Calculated properties

r2SCAN gives γ-CsPbI3 (Pnma) (-0.8% uniaxial strain along [100]) a volume of 46.5 Å³ per atom. Experiment gives unstrained CsPbI3 (Pnma) a volume of 44.51 Å³/atom (295 K, diffraction).

rev-vdW-DF2 predicts that Mo5RuPtAl (Pmm2) has a volume of 15.1 Å³ per atom.

HSE06 predicts that stannite-type ZnAg2GeSe4 has a volume of 25.2 Å³ per atom.

PBEsol predicts that rhombohedral InNi2Ba2 (R-3m) (pressure: 2 GPa) has a volume of 29.2 Å³ per atom.

HSE03 predicts that tetragonal ZnAgAu2 (P4/mmm) has a volume of 16.8 Å³ per atom.

r²SCAN+D3(BJ) predicts that hexagonal Mo2PtNbS8 (P-6m2) has a volume of 18.6 Å³ per atom.

r2SCAN gives hexagonal Zn4TeS3 (P6_3mc) a volume of 21.6 Å³ per atom.

PBEsol gives orthorhombic CaSe2 (Cmcm) a volume of 25.7 Å³ per atom.

r2SCAN gives cubic Zn3MgS4 (P-43m) a volume of 20.3 Å³ per atom.

PBEsol gives orthorhombic MgSr2As2 (Cmc2_1) a volume of 28.0 Å³ per atom.

vdW-DF gives tetragonal TlSb2O4Br (P4/mmm) a volume of 18.4 Å³ per atom.

HSE06 predicts that trigonal Al2Fe7 (P-3m1) (+3.6% (0001) biaxial strain) has a volume of 13.6 Å³ per atom.

SevenNet-l3i5 (machine-learned potential) gives orthorhombic lanthanum(III) oxide (La2O3) (Pbcn) a volume of 17.4 Å³ per atom. Experiment gives La2O3 (Ia-3) a volume of 18.62 Å³/atom (diffraction).

SevenNet-0 (machine-learned potential) predicts that hexagonal Ni5Co (P-62m) has a volume of 10.9 Å³ per atom.

HSE06 gives tetragonal SnZn2AuSr (I4mm) a volume of 23.1 Å³ per atom.

r2SCAN gives rhombohedral GaRh2Ba (R-3m) a volume of 23.8 Å³ per atom.

LDA gives Pb2ZnSSe2 (Imm2) a volume of 23.2 Å³ per atom.

r2SCAN predicts that wurtzite CdS (P63mc) (-2% uniaxial strain along [0001]) has a volume of 25.2 Å³ per atom. Experimentally, unstrained CdS (P63mc) has a volume of 25.12 Å³/atom (diffraction).

LDA gives orthorhombic HfSi2GeO8 (Cmm2) a volume of 9.2 Å³ per atom.

PBEsol predicts that monoclinic Zn2MgSrBa2Se6 (C2/m) has a volume of 26.7 Å³ per atom.

PBEsol gives monoclinic Ag3CuNa2Cl6 (C2) a volume of 25.0 Å³ per atom.

PET-OMAD-S (machine-learned potential) predicts that dolomite MgCaC2O6 (uniaxial strain ε = +1% along [0001]) has a volume of 10.7 Å³ per atom. In experiments on unstrained MgCaC2O6 (R-3), the volume is 10.65 Å³/atom (diffraction).

PBEsol gives tetragonal KCsS (P4/nmm) a volume of 34.3 Å³ per atom.

r2SCAN gives cubic LaMg2Ca (Fm-3m) a volume of 31.4 Å³ per atom.